Compound  Symmetry  System  Theory  Theoretical minimum direct energy gap [eV]  experiment
GaP  P63mc  at 10 GPa  PBEsol  1.612  GaP (P63mc): band gap = 2.19 eV (nanostructure, film, 10 K, photoluminescence excitation)
ordered In0.625Ga0.375Se  P3m1  -  HSE06@PBE  1.017  -